Relaxed structures from a DFT study of interstitial Mn in ZrSiO4 (I41/amd)

They can include metastable forms and reference structures, such as a clean host or a free molecule. Learned potentials proposed many of the starting structures, and made any amorphous part.

A periodic cell (MnO64Si16Zr16, atomic moments summing to 2.9 μB), relaxed in r2SCAN with forces of up to 0.25 eV/Å left:
97
Lattice="6.6226 -6.6226 5.988 6.6226 6.6226 5.988 -6.6226 -6.6226 5.988" pbc="T T T"
O -1.195 -1.631 2.661
O 1.233 -1.626 2.651
Si 0.023 -1.628 3.735
Zr 3.337 1.686 3.745
O 3.31 -2.852 4.162
O 3.311 -0.415 4.178
O 0.015 -2.844 4.81
O 0.032 -0.411 4.808
Zr 0.021 -4.938 5.223
Si 3.31 -1.64 5.245
O 4.556 -4.92 5.646
O -4.509 -4.947 5.662
O -2.068 -4.945 5.658
O 2.109 -4.949 5.665
O 2.103 1.688 5.663
O 4.53 1.682 5.663
O 2.097 -1.649 6.326
O 4.542 -1.649 6.301
Si 3.342 -4.951 6.725
Si -3.288 -4.945 6.731
Zr -0.005 -1.613 6.716
Zr 6.627 -1.617 6.734
Si 3.317 1.681 6.735
Zr 6.619 5.021 6.738
O -0.02 -6.169 7.113
O 6.654 2.918 7.136
O 6.674 -6.149 7.168
O 0.02 -3.714 7.188
O 6.666 -3.708 7.153
O 6.658 0.476 7.16
O -3.305 -6.164 7.806
O 3.392 -6.199 7.76
O -3.279 -3.721 7.796
O 3.344 -3.742 7.802
O 3.315 0.468 7.807
O 3.324 2.903 7.801
Zr 3.321 -8.267 8.224
Si -0.026 -4.982 8.201
Si 6.698 -4.923 8.227
Zr 3.352 -1.631 8.249
Si 6.65 1.705 8.22
Zr -3.288 -8.251 8.25
O 5.442 -1.586 8.627
O -1.284 -1.531 8.604
O -1.206 -8.249 8.676
O 1.229 -8.245 8.651
O 7.857 -1.635 8.657
O 1.147 -1.528 8.7
O 1.221 -5.106 9.242
O -1.219 -4.962 9.293
O 5.51 -4.926 9.31
O 7.912 -4.918 9.296
O 5.427 1.7 9.287
O 7.864 1.708 9.297
Si 0.017 -8.248 9.731
Zr 3.437 -5.038 9.706
Si 6.636 -1.62 9.722
Si -0.144 -1.486 9.718
Zr 3.328 1.675 9.716
Zr 9.956 1.679 9.723
Mn 1.692 -3.247 9.9
O 3.315 -9.517 10.149
O 3.303 -7.112 10.129
O 9.949 -2.843 10.146
O 3.623 -2.827 10.242
O 3.338 -0.394 10.158
O 9.943 -0.403 10.162
O -0.171 -2.772 10.746
O 0.025 -9.469 10.794
O -0.001 -7.049 10.822
O 6.632 -2.832 10.802
O 6.645 -0.398 10.783
O -0.057 -0.341 10.831
Zr 0.024 -11.522 11.228
Si 3.312 -8.299 11.216
Zr -0.009 -4.972 11.226
Zr 6.654 -4.927 11.219
Si 9.948 -1.63 11.223
Si 3.415 -1.571 11.261
O 2.13 -4.926 11.637
O 4.591 -5.019 11.679
O 2.118 -1.663 12.244
O 2.097 -8.275 12.292
O 4.537 -8.272 12.272
O 8.729 -1.636 12.292
O 11.167 -1.637 12.3
O 4.577 -1.536 12.366
Si 3.344 -4.949 12.714
Zr 6.657 -1.63 12.724
O 6.662 -6.155 13.138
O 6.641 -3.712 13.146
O 3.295 -6.16 13.795
O 3.358 -3.716 13.777
Zr 3.282 -8.255 14.201
Si 6.644 -4.935 14.211
O 5.418 -4.938 15.273
O 7.856 -4.934 15.29

A periodic cell (MnO64Si16Zr16, charge +4, net moment 3 μB), relaxed in HSE06 with forces of up to 0.14 eV/Å left:
97
Lattice="6.6226 -6.6226 5.988 6.6226 6.6226 5.988 -6.6226 -6.6226 5.988" pbc="T T T"
Mn 1.653 0.145 1.502
O -1.184 -1.707 2.638
O 1.269 -1.35 2.628
Si -0.002 -1.574 3.744
Zr 3.429 1.688 3.801
O 3.339 -2.891 4.198
O 3.369 -0.457 4.151
O 0.106 -2.83 4.752
O -0.022 -0.37 4.821
Zr 0.029 -4.951 5.215
Si 3.324 -1.643 5.269
O -2.123 -4.894 5.559
O 2.086 1.647 5.567
O 2.082 -4.977 5.682
O 4.494 -5.002 5.664
O 4.535 1.688 5.657
O -4.645 -5.211 6.144
O 2.099 -1.639 6.326
O 4.537 -1.648 6.336
Zr 6.399 4.788 6.631
Zr 0.007 -1.655 6.743
Si 3.275 1.662 6.689
Si 3.289 -4.963 6.768
Si -3.139 -4.88 6.76
Zr 6.618 -1.641 6.761
O -0.047 -6.176 7.139
O -0.012 -3.75 7.133
O 6.451 -3.754 7.111
O 6.629 0.43 7.145
O 6.475 -6.233 7.196
O 6.699 2.854 7.151
O -3.167 -6.233 7.786
O 3.353 -6.176 7.843
O 3.319 -3.75 7.848
O 3.289 0.457 7.776
O 3.276 2.878 7.77
O -3.144 -3.754 7.871
Si 0.018 -4.963 8.214
Si 6.446 -4.88 8.222
Zr 3.3 -1.655 8.239
Si 6.656 1.628 8.224
Zr 3.286 -8.257 8.261
Zr -3.092 -8.457 8.351
O 7.819 -1.698 8.647
O -1.23 -1.648 8.646
O -1.139 -8.313 8.682
O 1.25 -8.247 8.652
O 5.382 -1.675 8.683
O 1.208 -1.639 8.656
O 7.952 -5.212 8.837
O -1.187 -5.002 9.318
O 1.225 -4.977 9.3
O 7.846 1.625 9.321
O 5.426 1.677 9.265
O 5.431 -4.894 9.422
Zr 3.382 1.67 9.591
Si 6.612 -1.673 9.74
Si -0.017 -1.643 9.713
Si 0.083 -8.287 9.759
Zr 3.278 -4.951 9.766
Zr 9.901 1.6 9.763
O 9.902 -0.454 10.147
O 3.261 -9.527 10.155
O 3.332 -7.071 10.158
O 9.874 -2.888 10.155
O 3.201 -2.83 10.229
O 3.329 -0.37 10.161
O 0.056 -9.511 10.815
O 0.027 -7.076 10.823
O -0.032 -2.891 10.784
O 6.668 -2.905 10.814
O -0.062 -0.456 10.831
O 6.597 -0.448 10.811
Zr -0.122 -11.558 11.181
Si 3.318 -8.296 11.23
Zr 0.029 -5.023 11.207
Si 9.847 -1.664 11.211
Si 3.309 -1.574 11.238
Zr 6.548 -4.953 11.379
O 2.083 -4.997 11.648
O 4.504 -4.945 11.704
O 2.11 -8.32 12.323
O 4.548 -8.298 12.287
O 4.491 -1.707 12.343
O 11.069 -1.69 12.287
O 8.679 -1.624 12.318
O 2.038 -1.35 12.353
Si 3.274 -4.995 12.746
Zr 6.644 -1.634 12.708
O 6.64 -6.166 13.194
O 6.654 -3.744 13.2
O 3.301 -6.193 13.825
O 3.23 -3.768 13.819
Zr 3.311 -8.263 14.209
Si 6.654 -4.96 14.281
O 5.394 -4.934 15.312
O 7.844 -4.975 15.403

A periodic cell (MnO64Si16Zr16, charge +3, net moment 4 μB), relaxed in HSE06 with forces of up to 0.12 eV/Å left:
97
Lattice="6.6226 -6.6226 5.988 6.6226 6.6226 5.988 -6.6226 -6.6226 5.988" pbc="T T T"
Mn 1.669 0.199 1.532
O 1.234 -1.542 2.648
O -1.21 -1.72 2.656
Si -0.002 -1.635 3.747
Zr 3.409 1.695 3.794
O 3.334 -0.452 4.127
O 3.346 -2.889 4.193
O 0.054 -2.859 4.802
O -0.017 -0.403 4.804
Zr 0.036 -4.963 5.222
Si 3.315 -1.637 5.254
O -2.062 -4.877 5.575
O 2.086 1.647 5.59
O 2.099 -4.975 5.679
O 4.515 -4.993 5.664
O 4.525 1.674 5.664
O -4.563 -5.047 5.9
O 2.093 -1.642 6.317
O 4.53 -1.627 6.324
Si -3.158 -4.829 6.71
Zr 0.002 -1.666 6.746
Zr 6.616 -1.639 6.747
Si 3.276 1.659 6.713
Zr 6.448 4.796 6.679
Si 3.308 -4.963 6.763
O -0.028 -6.185 7.147
O 6.476 -3.739 7.115
O 6.48 -6.201 7.209
O 0 -3.753 7.155
O 6.627 0.422 7.151
O 6.665 2.835 7.15
O -3.156 -6.173 7.755
O 3.348 -6.176 7.84
O 3.322 -3.747 7.84
O 3.281 0.452 7.798
O 3.276 2.874 7.792
O -3.168 -3.727 7.857
Si 0.013 -4.971 8.223
Si 6.453 -4.86 8.237
Zr 3.301 -1.648 8.239
Si 6.637 1.618 8.235
Zr -3.143 -8.453 8.319
Zr 3.289 -8.268 8.261
O 7.824 -1.689 8.648
O -1.165 -8.304 8.672
O 1.238 -8.259 8.651
O 5.387 -1.679 8.675
O -1.225 -1.646 8.663
O 1.211 -1.64 8.664
O 7.923 -5.131 8.94
O -1.195 -4.992 9.324
O 1.218 -4.981 9.311
O 7.843 1.632 9.32
O 5.409 1.656 9.276
O 5.404 -4.887 9.412
Si 0.056 -8.282 9.747
Si 6.615 -1.678 9.737
Si -0.008 -1.643 9.731
Zr 3.344 1.666 9.656
Zr 3.271 -4.953 9.764
Zr 9.914 1.61 9.764
O 3.271 -9.511 10.162
O 3.321 -7.063 10.159
O 9.892 -2.882 10.164
O 3.216 -2.845 10.214
O 3.34 -0.393 10.168
O 9.91 -0.449 10.159
O 0.034 -9.502 10.806
O 0.017 -7.07 10.813
O -0.02 -2.888 10.801
O 6.668 -2.912 10.804
O -0.035 -0.452 10.845
O 6.604 -0.46 10.815
Zr -0.073 -11.555 11.173
Si 3.312 -8.282 11.234
Zr 0.017 -5.015 11.218
Si 9.873 -1.662 11.225
Si 3.304 -1.6 11.243
Zr 6.566 -4.974 11.34
O 2.08 -4.992 11.658
O 4.509 -4.964 11.695
O 2.102 -8.3 12.321
O 4.538 -8.282 12.298
O 4.503 -1.722 12.335
O 11.094 -1.684 12.299
O 8.69 -1.635 12.319
O 2.064 -1.412 12.358
Si 3.283 -5.003 12.741
Zr 6.64 -1.649 12.712
O 6.627 -6.178 13.17
O 6.635 -3.753 13.175
O 3.3 -6.195 13.827
O 3.254 -3.78 13.818
Zr 3.311 -8.258 14.221
Si 6.635 -4.968 14.253
O 5.395 -4.95 15.305
O 7.833 -4.976 15.357

A periodic cell (MnO64Si16Zr16, charge +2, net moment 5 μB), relaxed in HSE06:
97
Lattice="6.6226 -6.6226 5.988 6.6226 6.6226 5.988 -6.6226 -6.6226 5.988" pbc="T T T"
Mn 1.653 0.125 1.504
O 1.219 -1.586 2.646
O -1.221 -1.725 2.658
Si -0.009 -1.649 3.744
Zr 3.373 1.686 3.779
O 3.323 -0.455 4.125
O 3.337 -2.884 4.18
O 0.046 -2.865 4.806
O -0.031 -0.419 4.8
Zr 0.031 -4.962 5.226
Si 3.311 -1.641 5.247
O 4.503 -4.959 5.645
O -2.053 -4.859 5.586
O 2.097 1.643 5.62
O 2.093 -4.979 5.67
O 4.525 1.661 5.667
O -4.526 -5.044 5.835
O 2.091 -1.642 6.313
O 4.528 -1.633 6.316
Si -3.158 -4.855 6.727
Zr 0 -1.656 6.744
Zr 6.62 -1.636 6.745
Si 3.291 1.652 6.731
Zr 6.456 4.812 6.685
Si 3.304 -4.966 6.752
O 6.535 -3.713 7.136
O 6.626 0.427 7.15
O 6.637 2.838 7.148
O -0.024 -6.183 7.156
O 6.366 -6.136 7.195
O -0.001 -3.747 7.161
O 3.331 -6.183 7.825
O -3.059 -6.136 7.786
O -3.229 -3.713 7.846
O 3.308 -3.747 7.821
O 3.292 0.444 7.815
O 3.284 2.869 7.807
Si 0.003 -4.966 8.23
Zr 3.307 -1.655 8.238
Si 6.628 1.623 8.236
Zr -3.149 -8.433 8.297
Zr 3.289 -8.275 8.257
Si 6.465 -4.855 8.254
O -1.165 -8.315 8.671
O 1.238 -8.262 8.655
O 5.395 -1.664 8.668
O 7.831 -1.658 8.653
O -1.221 -1.633 8.666
O 1.216 -1.642 8.668
O 7.832 -5.044 9.148
O -1.196 -4.958 9.337
O 1.213 -4.979 9.312
O 5.405 1.649 9.284
O 7.843 1.644 9.309
O 5.36 -4.859 9.395
Si 0.053 -8.285 9.747
Si 6.618 -1.661 9.735
Si -0.004 -1.641 9.735
Zr 3.329 1.655 9.696
Zr 3.275 -4.962 9.756
Zr 9.921 1.619 9.753
O 3.271 -9.508 10.162
O 3.322 -7.067 10.156
O 3.261 -2.865 10.175
O 9.896 -2.878 10.16
O 3.338 -0.419 10.181
O 9.918 -0.444 10.163
O 0.033 -9.501 10.809
O 0.012 -7.067 10.807
O -0.029 -2.884 10.801
O 6.659 -2.885 10.807
O 6.608 -0.445 10.814
O -0.016 -0.455 10.856
Zr -0.066 -11.559 11.202
Si 3.311 -8.283 11.234
Zr 0.009 -5.004 11.216
Si 9.877 -1.663 11.223
Si 3.316 -1.648 11.238
Zr 6.601 -4.967 11.274
O 2.087 -4.979 11.661
O 4.524 -4.974 11.685
O 2.099 -8.281 12.316
O 4.535 -8.286 12.301
O 4.527 -1.725 12.323
O 11.095 -1.692 12.298
O 2.087 -1.585 12.336
O 8.692 -1.639 12.315
Si 3.302 -5 12.734
Zr 6.64 -1.652 12.713
O 6.638 -6.179 13.155
O 6.645 -3.753 13.163
O 3.303 -6.196 13.82
O 3.292 -3.785 13.821
Zr 3.31 -8.259 14.224
Si 6.638 -4.97 14.239
O 5.404 -4.961 15.303
O 7.833 -4.98 15.35

A periodic cell (MnO64Si16Zr16, charge +1, net moment 4 μB), relaxed in HSE06:
97
Lattice="6.6226 -6.6226 5.988 6.6226 6.6226 5.988 -6.6226 -6.6226 5.988" pbc="T T T"
Mn 1.656 0.045 1.508
O -1.229 -1.699 2.685
O 1.219 -1.672 2.677
Si -0.012 -1.66 3.758
Zr 3.363 1.694 3.777
O 3.306 -0.429 4.147
O 3.338 -2.871 4.194
O 0.023 -2.865 4.835
O -0.017 -0.421 4.808
Zr 0.026 -4.957 5.239
Si 3.31 -1.631 5.249
O -2.058 -4.853 5.609
O 4.507 -4.939 5.648
O 2.095 1.662 5.638
O 2.093 -4.965 5.674
O 4.522 1.665 5.671
O -4.517 -5.028 5.799
O 2.092 -1.634 6.322
O 4.527 -1.618 6.323
Si -3.183 -4.857 6.741
Zr 6.624 -1.622 6.744
Si 3.295 1.664 6.74
Zr 6.514 4.876 6.718
Si 3.307 -4.953 6.75
Zr 0.001 -1.646 6.753
O 6.571 -3.696 7.148
O -0.015 -6.166 7.165
O 6.355 -6.115 7.192
O 0 -3.734 7.177
O 6.63 0.434 7.164
O 6.618 2.84 7.15
O 3.326 -6.166 7.829
O -3.044 -6.114 7.802
O -3.261 -3.696 7.846
O 3.311 -3.734 7.818
O 3.294 0.453 7.823
O 3.289 2.878 7.818
Si 0.004 -4.953 8.244
Zr 3.31 -1.646 8.241
Si 6.624 1.641 8.242
Zr -3.203 -8.369 8.276
Zr 3.301 -8.265 8.251
Si 6.495 -4.858 8.253
O -1.161 -8.285 8.667
O 1.245 -8.252 8.667
O 5.399 -1.65 8.672
O -1.216 -1.618 8.672
O 1.218 -1.634 8.672
O 7.834 -1.642 8.663
O 7.828 -5.028 9.195
O 1.218 -4.965 9.319
O -1.196 -4.939 9.346
O 5.404 1.654 9.3
O 7.839 1.659 9.318
O 5.369 -4.853 9.385
Si 0.042 -8.266 9.746
Si 0.001 -1.631 9.745
Si 6.621 -1.649 9.742
Zr 3.324 1.664 9.719
Zr 9.926 1.653 9.747
Zr 3.284 -4.958 9.755
O 3.278 -9.497 10.171
O 3.324 -7.055 10.163
O 3.288 -2.865 10.158
O 9.904 -2.861 10.168
O 3.328 -0.421 10.186
O 9.921 -0.427 10.167
O 0.029 -9.484 10.814
O 0.013 -7.049 10.815
O -0.028 -2.871 10.801
O 6.656 -2.874 10.811
O 0.005 -0.429 10.847
O 6.61 -0.433 10.819
Zr -0.052 -11.551 11.216
Si 3.313 -8.271 11.24
Zr 0.008 -4.97 11.235
Si 3.323 -1.66 11.235
Si 9.891 -1.643 11.236
Zr 6.61 -4.959 11.264
O 2.095 -4.963 11.664
O 4.53 -4.969 11.682
O 2.099 -8.264 12.319
O 4.535 -8.273 12.31
O 2.092 -1.673 12.316
O 4.54 -1.699 12.309
O 11.095 -1.663 12.316
O 8.689 -1.629 12.316
Si 3.31 -4.982 12.74
Zr 6.632 -1.642 12.732
O 6.64 -6.169 13.159
O 6.644 -3.744 13.164
O 3.304 -6.188 13.818
O 3.315 -3.783 13.832
Zr 3.31 -8.245 14.237
Si 6.639 -4.959 14.241
O 5.412 -4.957 15.311
O 7.839 -4.961 15.344

A periodic cell (MnO64Si16Zr16, net moment 3 μB), relaxed in HSE06:
97
Lattice="6.6226 -6.6226 5.988 6.6226 6.6226 5.988 -6.6226 -6.6226 5.988" pbc="T T T"
O -1.179 -1.681 2.637
O 1.24 -1.656 2.664
Si 0.022 -1.668 3.734
Zr 3.332 1.638 3.745
O 3.336 -0.465 4.148
O 3.334 -2.892 4.171
O 0.019 -2.891 4.795
O 0.014 -0.464 4.821
Zr 0.018 -4.975 5.228
Si 3.329 -1.67 5.234
O 4.548 -5.007 5.649
O -4.505 -4.977 5.656
O -2.071 -4.97 5.658
O 2.109 -4.989 5.657
O 2.072 1.635 5.662
O 4.469 1.63 5.652
O 2.111 -1.659 6.304
O 4.531 -1.676 6.331
Si -3.29 -4.973 6.733
Si 3.331 -4.991 6.726
Zr 0.041 -1.661 6.736
Zr 6.598 -1.685 6.742
Si 3.282 1.639 6.735
Zr 6.652 4.959 6.728
O 6.668 -6.198 7.145
O 0.009 -3.751 7.121
O 6.65 0.417 7.15
O -0.006 -6.197 7.167
O 6.67 -3.761 7.157
O 6.628 2.88 7.197
O -3.275 -6.194 7.8
O 3.329 -6.206 7.806
O -3.323 -3.747 7.798
O 3.369 -3.741 7.759
O 3.306 0.427 7.811
O 3.307 2.863 7.802
Zr -3.318 -8.286 8.218
Zr 3.382 -8.307 8.215
Si 6.699 -4.986 8.222
Si -0.022 -4.948 8.211
Zr 3.322 -1.662 8.227
Si 6.648 1.631 8.232
O -1.232 -8.401 8.579
O 5.433 -1.663 8.647
O 7.86 -1.663 8.623
O 1.229 -1.649 8.637
O -1.198 -1.654 8.67
O 1.225 -8.235 8.751
O 5.516 -4.994 9.308
O 7.91 -4.991 9.293
O -1.242 -4.923 9.273
O 1.206 -4.894 9.265
O 5.428 1.621 9.303
O 7.865 1.629 9.306
Si -0.101 -8.397 9.709
Zr 3.435 -4.877 9.688
Si 6.656 -1.664 9.717
Si 0.026 -1.636 9.727
Zr 3.329 1.631 9.721
Zr 9.958 1.647 9.727
O 3.359 -9.551 10.135
O 3.312 -2.803 10.116
O 9.94 -0.453 10.148
O 3.323 -0.411 10.149
O 3.594 -7.148 10.188
O 9.932 -2.876 10.152
Mn 1.663 -6.573 10.389
O -0.017 -9.562 10.812
O -0.247 -7.158 10.761
O 6.665 -2.875 10.795
O 0.031 -2.811 10.829
O 6.655 -0.452 10.798
O 0.028 -0.419 10.795
Zr 0.024 -11.621 11.227
Si 3.436 -8.384 11.241
Zr 6.648 -4.983 11.212
Si 9.939 -1.664 11.23
Si 3.324 -1.628 11.217
Zr -0.068 -4.888 11.259
O 2.155 -4.936 11.656
O 4.603 -4.913 11.679
O 2.118 -8.236 12.202
O 4.548 -1.652 12.273
O 8.736 -1.661 12.326
O 11.164 -1.666 12.299
O 2.12 -1.643 12.306
O 4.577 -8.394 12.364
Si 3.369 -4.958 12.726
Zr 6.629 -1.666 12.698
O 6.634 -6.192 13.143
O 6.685 -3.744 13.149
O 3.361 -6.199 13.782
O 3.324 -3.757 13.814
Zr 3.342 -8.29 14.234
Si 6.645 -4.972 14.212
O 5.423 -4.971 15.281
O 7.857 -4.977 15.293

A periodic cell (MnO64Si16Zr16, charge -1, net moment 2 μB), relaxed in HSE06 with forces of up to 0.16 eV/Å left:
97
Lattice="6.6226 -6.6226 5.988 6.6226 6.6226 5.988 -6.6226 -6.6226 5.988" pbc="T T T"
O -1.208 -1.657 2.668
O 1.227 -1.705 2.708
Zr 3.365 1.636 3.743
Si -0.012 -1.672 3.759
O 3.336 -2.909 4.218
O 3.28 -0.457 4.228
O -0.03 -2.882 4.84
O -0.006 -0.444 4.816
Zr -0.087 -4.976 5.273
Si 3.301 -1.679 5.276
O -4.543 -4.565 5.416
O -2.193 -5.008 5.672
O 2.061 -4.976 5.677
O 4.507 -4.974 5.655
O 2.08 1.646 5.67
O 4.525 1.641 5.667
O 2.077 -1.688 6.341
O 4.522 -1.65 6.345
Si -3.523 -4.995 6.717
Si 3.292 -4.961 6.734
Zr -0.012 -1.661 6.748
Zr 6.622 -1.641 6.733
Si 3.299 1.647 6.736
Zr 6.602 4.908 6.732
O 6.581 -3.704 7.144
O -0.007 -6.181 7.178
O 6.503 -6.144 7.185
O -0.039 -3.752 7.171
O 6.62 0.416 7.18
O 6.6 2.822 7.162
Mn -4.84 -6.581 7.529
O 3.311 -6.169 7.821
O -3.304 -3.757 7.822
O 3.308 -3.742 7.81
O 3.302 0.431 7.807
O 3.312 2.876 7.797
O -2.973 -6.215 7.966
Zr 3.337 -8.263 8.223
Si -0.003 -4.962 8.249
Si 6.594 -4.883 8.24
Zr -3.219 -8.363 8.293
Zr 3.306 -1.644 8.254
Si 6.612 1.631 8.255
O -1.137 -8.288 8.65
O 1.269 -8.277 8.674
O 1.208 -1.659 8.655
O 7.832 -1.667 8.653
O -1.219 -1.638 8.673
O 5.401 -1.642 8.674
O 1.231 -4.958 9.304
O 5.39 -4.91 9.323
O 7.806 -4.934 9.341
O 5.399 1.646 9.332
O 7.825 1.647 9.327
O -1.173 -4.927 9.371
Si 0.048 -8.262 9.736
Zr 3.305 -4.952 9.736
Si 0.005 -1.641 9.742
Si 6.623 -1.649 9.738
Zr 9.906 1.625 9.745
Zr 3.289 1.704 9.728
O 3.417 -9.426 10.087
O 3.323 -2.86 10.149
O 3.318 -7.023 10.169
O 9.934 -2.885 10.16
O 9.908 -0.453 10.151
O 3.277 -0.431 10.165
O -0.037 -9.473 10.801
O 0.025 -7.045 10.81
O -0.005 -2.874 10.797
O 6.63 -2.866 10.81
O 0.047 -0.421 10.813
O 6.623 -0.433 10.815
Zr 0.002 -11.553 11.174
Si 3.326 -8.266 11.217
Zr 0.007 -4.957 11.245
Zr 6.616 -4.961 11.23
Si 9.913 -1.664 11.227
Si 3.332 -1.648 11.238
O 2.089 -4.965 11.662
O 4.519 -4.979 11.653
O 2.094 -8.296 12.276
O 4.528 -8.28 12.309
O 2.117 -1.743 12.311
O 4.565 -1.688 12.288
O 8.696 -1.66 12.299
O 11.117 -1.64 12.302
Si 3.309 -5.011 12.734
Zr 6.629 -1.655 12.731
O 6.58 -6.194 13.127
O 6.598 -3.757 13.132
O 3.29 -6.238 13.791
O 3.332 -3.828 13.835
Zr 3.308 -8.332 14.219
Si 6.585 -4.978 14.197
O 7.813 -4.989 15.234
O 5.393 -4.978 15.301

A periodic cell (MnO64Si16Zr16, charge -3), relaxed in HSE06 with forces of up to 0.18 eV/Å left:
97
Lattice="6.6226 -6.6226 5.988 6.6226 6.6226 5.988 -6.6226 -6.6226 5.988" pbc="T T T"
Mn 1.651 0.095 1.501
O -1.197 -1.64 2.648
O 1.235 -1.66 2.663
Zr 3.138 1.578 3.599
Si 0.004 -1.618 3.734
O 3.319 -2.905 4.202
O 3.301 -0.48 4.213
O -0.007 -2.849 4.805
O 0.042 -0.422 4.824
Zr -0.087 -4.957 5.261
Si 3.316 -1.691 5.272
O 4.513 -4.958 5.639
O -2.205 -5.047 5.65
O 2.069 -4.964 5.692
O 2.07 1.554 5.726
O 4.546 1.617 5.678
O 2.097 -1.694 6.342
O 4.529 -1.677 6.348
Si -3.626 -5.013 6.644
Si 3.323 -4.962 6.728
Zr -0.004 -1.645 6.724
Si 3.326 1.615 6.725
Zr 6.565 4.944 6.687
Zr 6.628 -1.728 6.754
O 6.334 -6.253 7.099
O -0.007 -6.182 7.175
O -0.042 -3.756 7.151
O 6.643 -3.77 7.218
O 6.635 0.394 7.185
O 6.606 2.831 7.152
O 3.315 -6.182 7.808
O -3.338 -3.771 7.765
O 3.351 -3.756 7.83
O 3.355 0.409 7.814
O 3.311 2.861 7.782
O -3.032 -6.251 7.886
Zr 3.336 -8.263 8.207
Si 6.64 1.629 8.238
Zr -3.258 -8.302 8.293
Si -0.015 -4.962 8.254
Si 6.933 -5.012 8.336
Zr 3.311 -1.645 8.259
O -1.222 -1.678 8.634
O 1.21 -1.694 8.64
O -1.161 -8.313 8.677
O 1.257 -8.308 8.693
O 5.393 -1.651 8.682
O 7.825 -1.662 8.694
O -1.206 -4.957 9.341
O 1.239 -4.964 9.289
O 5.513 -5.045 9.333
O 5.421 1.665 9.316
O 7.847 1.662 9.319
O 7.762 -4.319 9.635
Zr 3.395 -4.957 9.721
Si -0.009 -1.692 9.71
Zr 3.313 1.734 9.709
Si 0.035 -8.322 9.768
Si 6.598 -1.637 9.765
Zr 9.964 1.627 9.751
O 3.5 -9.377 10.035
O 9.968 -2.894 10.124
O 3.306 -7.009 10.166
O 3.315 -2.848 10.177
O 9.907 -0.465 10.151
O 3.265 -0.422 10.158
O -0.037 -9.517 10.846
O 0.021 -7.087 10.818
O -0.012 -2.906 10.779
O 0.003 -0.479 10.769
O 6.625 -0.387 10.803
O 6.43 -2.755 10.933
Si 3.332 -8.26 11.204
Zr -0.032 -4.995 11.217
Si 9.895 -1.698 11.202
Si 3.302 -1.617 11.249
O 2.169 -10.938 11.335
Zr 6.616 -4.889 11.263
Zr 0.175 -11.67 11.388
O 2.083 -4.962 11.651
O 4.508 -4.959 11.655
O 2.105 -8.284 12.275
O 4.536 -8.275 12.287
O 2.072 -1.662 12.32
O 8.672 -1.686 12.276
O 11.089 -1.689 12.293
O 4.504 -1.638 12.334
Si 3.289 -4.994 12.733
Zr 6.593 -1.641 12.762
O 6.576 -6.214 13.155
O 6.621 -3.761 13.187
O 3.292 -6.23 13.784
O 3.322 -3.791 13.817
Zr 3.302 -8.351 14.214
Si 6.603 -5.008 14.245
O 7.859 -5.069 15.244
O 5.38 -5.005 15.285

A periodic cell (MnO64Si16Zr16, charge -1), relaxed in HSE06 with forces of up to 0.16 eV/Å left:
97
Lattice="6.6226 -6.6226 5.988 6.6226 6.6226 5.988 -6.6226 -6.6226 5.988" pbc="T T T"
Mn 1.761 0.104 1.663
O -1.198 -1.639 2.646
O 1.222 -1.709 2.702
Zr 3.365 1.608 3.696
Si -0.016 -1.68 3.755
O 3.331 -2.906 4.223
O 3.344 -0.462 4.256
O -0.038 -2.889 4.833
O -0.014 -0.456 4.818
Zr -0.103 -4.989 5.271
Si 3.315 -1.691 5.293
O 2.068 1.631 5.648
O -2.21 -5.028 5.664
O 2.059 -4.976 5.682
O 4.51 -4.957 5.661
O 4.526 1.659 5.664
O 2.078 -1.686 6.34
O 4.526 -1.671 6.371
Si -3.588 -5.013 6.684
Si 3.295 -4.952 6.737
Zr -0.012 -1.675 6.748
Zr 6.624 -1.647 6.733
Si 3.29 1.649 6.717
Zr 6.604 4.938 6.735
O -0.009 -6.195 7.181
O 6.447 -6.183 7.165
O -0.036 -3.764 7.164
O 6.584 -3.722 7.155
O 6.612 0.43 7.173
O 6.611 2.851 7.167
O 3.322 -6.165 7.821
O -3.321 -3.771 7.807
O 3.303 -3.739 7.83
O 3.3 0.431 7.788
O 3.293 2.88 7.781
O -2.938 -6.235 7.964
Zr 3.334 -8.251 8.217
Si -0.001 -4.972 8.246
Si 6.566 -4.926 8.219
Zr -3.235 -8.298 8.323
Zr 3.303 -1.632 8.263
Si 6.618 1.643 8.253
O -1.138 -8.31 8.648
O 7.828 -1.659 8.64
O 1.268 -8.286 8.682
O -1.22 -1.672 8.675
O 1.202 -1.654 8.651
O 5.395 -1.661 8.691
O 7.844 -5.108 9.222
O 1.232 -4.967 9.305
O 5.403 -4.903 9.337
O 7.823 1.638 9.333
O 5.4 1.654 9.322
O -1.165 -4.912 9.371
Si 0.042 -8.279 9.742
Si 0.002 -1.653 9.742
Si 6.629 -1.668 9.738
Zr 3.295 1.732 9.715
Zr 3.295 -4.938 9.75
Zr 9.916 1.633 9.751
O 3.465 -9.392 10.06
O 9.915 -2.896 10.145
O 9.92 -0.461 10.149
O 3.321 -7.003 10.173
O 3.258 -2.837 10.192
O 3.282 -0.406 10.155
O -0.043 -9.482 10.816
O 0.014 -7.053 10.809
O 0.035 -2.867 10.822
O 6.678 -2.905 10.787
O 6.62 -0.459 10.823
O 0.019 -0.435 10.814
Zr 0.055 -11.581 11.208
Si 3.333 -8.254 11.211
Zr -0.002 -4.963 11.245
Zr 6.614 -4.989 11.244
Si 9.919 -1.679 11.216
Si 3.322 -1.6 11.251
O 2.106 -11.066 11.358
O 2.088 -4.96 11.667
O 4.521 -4.959 11.664
O 2.096 -8.285 12.266
O 4.53 -8.276 12.311
O 4.563 -1.695 12.281
O 8.709 -1.656 12.301
O 11.136 -1.672 12.288
O 2.112 -1.551 12.361
Si 3.306 -4.989 12.747
Zr 6.63 -1.67 12.738
O 6.566 -6.203 13.127
O 6.61 -3.771 13.134
O 3.3 -6.222 13.798
O 3.305 -3.791 13.832
Zr 3.307 -8.341 14.21
Si 6.584 -4.99 14.208
O 7.818 -5.025 15.236
O 5.396 -4.979 15.31
